Computed values

Compound, Symmetry, Case, Theory, Remark, Result, experiment
monoclinic samarium oxide, -, -, hybrid DFT (HSE06), -, average volume per atom 14.9 A^3/atom, volume 14.97 Å³/atom (diffraction)
alpha-lithium oxide, -, -, r²SCAN+rVV10, -, E_f -2.00 eV/atom, formation enthalpy -596 kJ/mol (298 K)
orthorhombic iodine, Cmce, -, SCAN, -, longitudinal sound speed 2.01 km s⁻¹; shear sound velocity 1.19 km s⁻¹; Debye temperature 98.0 K, Debye temperature 105 K (from measurements near half the Debye temperature)
cesium tin(IV) iodide double perovskite, -, on the r2SCAN+rVV10 structure, CAM-B3LYP, -, calculated bandgap energy 3.20 eV, -
Hg3Bi2S2Cl8, C2/m, -, DFT (r2SCAN), -, E_f -0.88 eV/atom, -
rhombohedral Bi2Te3, R-3m, -, DFT (r2SCAN), "of the electrons alone, at long wavelengths", RI 4.52; birefringence Δn 1.30, "refractive index 9.2 (single crystal, at 11000 nm, 118 K, infrared)"
β-silver molybdate, -, -, DFT (r2SCAN), -, average volume per atom 14.3 A^3/atom, "volume 14.45 Å³/atom (298 K, diffraction)"
orthorhombic SrPbO3, Pnma, on the r2SCAN structure, QSGW, -, calculated bandgap energy 2.28 eV, band gap 1.76 eV (optical)